First-principles data

| compound | space group | case | theory | volume [Å^3/atom] | experiment |
|---|---|---|---|---|---|
| Nb3Ag | Pm-3n | - | hybrid DFT (HSE06) | 17.7 | - |
| Pd10Au2In3Bi | Pmmm | - | DFT (r2SCAN) | 16.7 | - |
| MgCd2SSe2 | Imm2 | - | DFT-PBEsol | 26.2 | - |
| CB4Cl6O | R3m | at 1 GPa | rVV10 | 19.5 | CB4Cl6O (R3m) at ambient pressure: volume 22.69 Å³/atom (292 K, diffraction) |
| UNi4Al | F-43m | - | MACE-MPA-0 (machine-learned potential) | 13.7 | - |
| AgCu5Sn2 | Pmm2 | - | SevenNet-l3i5 (machine-learned potential) | 15.3 | - |
| PbIn2SnO6 | R-3 | - | hybrid DFT (HSE06) | 15.8 | - |
| MgSn4Te5 | I4/m | - | SOGGA | 29.6 | - |
| Sc2MnCuIn4 | Amm2 | - | DFT-PBEsol | 19.5 | - |
| C13H16Ru | P212121 | at 8 GPa | rVV10 | 6.8 | C13H16Ru (P212121) at ambient pressure: volume 8.90 Å³/atom (150 K, diffraction) |
| AuAlGeSe4 | I-4 | - | DFT-PBEsol | 24.0 | - |
| SrNiCuSi | P63mc | +1.6% uniaxial strain along [11-20] | DFT-PBEsol | 18.7 | - |
| Hf2N2O | C2/m | +1% biaxial strain in the (001) plane | DFT-PBEsol | 11.7 | - |
| Pb4SnS3Se2 | I4/mmm | - | DFT (r2SCAN) | 27.5 | - |
| Cu2Te | C2/m | - | r2SCAN+D3(BJ) | 18.4 | - |
| ZnInPSe | R3m | - | hybrid DFT (HSE06) | 24.6 | - |
| C14H12Cl6Si2 | P-1 | +1% biaxial strain in the (001) plane | r2SCAN+D3(BJ) | 13.3 | unstrained C14H12Cl6Si2 (P-1): volume 13.78 Å³/atom (293 K, diffraction) |
| Mo5Cu2 | C2/m | - | PET-OMat-S (machine-learned potential) | 14.9 | - |
| Lu2SSe2 | Immm | +1% uniaxial strain along [001] | DFT (r2SCAN) | 26.2 | - |
| Bi6SeTe8 | P3m1 | - | r2SCAN+rVV10 | 34.4 | - |
| bcc Si | Im-3m | - | DFT (r2SCAN) | 14.1 | Si (Fd-3m): volume 20.02 Å³/atom (300 K, diffraction) |
| Li3AgI4 | Fmm2 | - | DFT-PBEsol | 32.1 | - |
| Ta5Mn4Ni | P4/mmm | - | DFT (r2SCAN) | 14.2 | - |
| SnGe2SiO8 | P-4 | - | DFT-PBEsol | 16.9 | - |